Simulation summary

[HSE06] HfZrNi2Au2Si4 (P-4m2), 2 + 2 superlattice: theoretical VBM–CBM gap = 0.00 eV
[r2SCAN+rVV10] Sn4SSe3 (Pm, No. 6): mass density = 5.781 g cm⁻³, mean distance to the closest neighbouring atom = 2.713 Å, a = 4.551 Å, b lattice parameter = 4.086 Å, c lattice constant = 11.49 Å, angle β between the conventional lattice vectors a and c = 90.12 degrees
[HSE06] Na2GeO3 (Cmc21) (remark: doubtful): hole eff. mass (directional harmonic avg.) = 3.314 m_e
[PBEsol] LaAg2AlIn (P4/mmm, No. 123), superlattice with a 2 + 2 repeat: DOS within ~0.4 eV of EF = 0.634 states/eV per atom
[r2SCAN] Ta4Al3Si3 (P2/m, No. 10), superlattice with a 1 + 1 repeat: cell volume per atom = 15.5 A^3/atom
[PBEsol+SOC] Ta6GaPt (Pm-3, No. 200): theoretical VBM–CBM gap = 0.00 eV
[r2SCAN+rVV10] TiNi5 (Cmmm): DOS within ~0.4 eV of EF = 1.041 states/eV per atom
[r2SCAN+D3(BJ)] InGaSSe2, two-dimensional structure (remark: doubtful): ionisation energy = 4.92 eV
[PET-OMat-S (machine-learned potential)] FeRuSi4 (P4/mmm, No. 123), superlattice with a 1 + 1 repeat: formation enthalpy = -0.35 eV atom⁻¹
[MN12-SX] Y3PAs2 (I4/mmm, No. 139): DOS within ~0.4 eV of EF = 0.044 states/eV per atom
[DSH] LaYAl2O6 (P4/mmm), 1 + 1 superlattice: median of the optical transition energies = 11.65 eV
[PBEsol] rock-salt ScN: DOS within ~0.4 eV of EF = 0.043 states/eV per atom, GH = 166.4 GPa, Hill Young's modulus EH = 396.4 GPa, elastic constant C11 = 429.4 GPa, elastic constant C12 = 106.4 GPa, elastic constant C44 = 169.7 GPa
[SevenNet-0+D3(BJ) (machine-learned potential)] LaAgO2 (P2/c): cell volume per atom = 18.1 A^3/atom
[SG4] K2AlInSb2 (Cm, No. 8), superlattice with a 1 + 1 repeat: theoretical VBM–CBM gap = 0.28 eV
[PBEsol] Ti2Cu3 (P4/nmm, No. 129): total magnetic moment per atom = 0.06 μB/atom
[PBEsol] WIr2Ga (P4/mmm, No. 123): theoretical VBM–CBM gap = 0.00 eV
[PBEsol] hexagonal Gd2O3 (P-3m1): formation enthalpy = -3.56 eV atom⁻¹ [measured: Gd2O3 (phase not stated): formation enthalpy -1816 kJ/mol, or -3.7635 eV/atom (from heat of combustion of Gd metal, per Gd atom)]
[OFR2] B2 RhAl (Pm-3m, No. 221): formation enthalpy = -1.08 eV atom⁻¹ [measured: formation enthalpy -212.7 kJ/mol (powder, direct synthesis calorimetry)]
[r2SCAN] Nb2Te2S (C2/m): cell volume per atom = 22.8 A^3/atom
[PBEsol] Sc4Ir2CoNi (R-3m, No. 166), superlattice with a 1 + 1 repeat: mass density = 9.051 g cm⁻³, mean distance to the closest neighbouring atom = 2.717 Å, a = 4.456 Å, c lattice constant = 21.82 Å, average distance d_avg from Co to the 8 nearest atoms = 2.721 Å, average distance d_avg from Ni to the 8 nearest atoms = 2.736 Å
[HSE06] fluorite-type PtAl2 (Fm-3m, No. 225): formation enthalpy = -1.01 eV atom⁻¹ [measured: formation enthalpy -252 kJ/mol (quoted from the de Boer and Pretorius compilations)]
[MACE-MPA-0 (machine-learned potential)] HfFeIr2Co2Al2 (P-4m2, No. 115): cell volume per atom = 13.9 A^3/atom
[PBEsol+SOC] LaCmCl6 (P-6, No. 174): max. atomic spin moment ms = 6.480 μB, maximum absolute site-resolved orbital moment m_orb = 0.091 μB
[SCAN+rVV10] A15 Ta3Ge (remark: doubtful: it includes the strain energy of another functional's geometry): formation enthalpy = -0.22 eV atom⁻¹
[PBEsol] YScAu2Cd2 (P4mm, No. 99), superlattice with a 2 + 2 repeat: cell volume per atom = 20.3 A^3/atom
[PET-OMat-S (machine-learned potential)] CeSnO4 (R-3m), 2 + 2 superlattice: cell volume per atom = 12.5 A^3/atom
[HISS] CsCl-type NdHg (remark: doubtful: the run may have ended in a false, metastable or unconverged electronic or spin state): DOS within ~0.4 eV of EF = 1.115 states/eV per atom, near-EF spin polarization = 44.04 %, max. atomic spin moment ms = 3.911 μB
[r2SCAN+SOC] MnCr (Pm-3m, No. 221), superlattice with a 1 + 1 repeat (remark: doubtful: the run may have ended in a false, metastable or unconverged electronic or spin state): DOS within ~0.4 eV of EF = 1.907 states/eV per atom, max. atomic spin moment ms = 3.585 μB, maximum absolute site-resolved orbital moment m_orb = 0.031 μB
[r2SCAN+D3(BJ)] IrSeF (P3m1, No. 156): theoretical VBM–CBM gap = 1.28 eV
[LDA+U+SOC] GdH3 (P63/mmc, No. 194): total magnetic moment per atom = 1.74 μB/atom
[PBEsol] ZnInPO (Pmc21, No. 26): cell volume per atom = 17.6 A^3/atom
[PET-OMat-S (machine-learned potential)] Sc6Ru4FeCo (Pmmm, No. 47), superlattice with a 1 + 1 repeat: cell volume per atom = 16.3 A^3/atom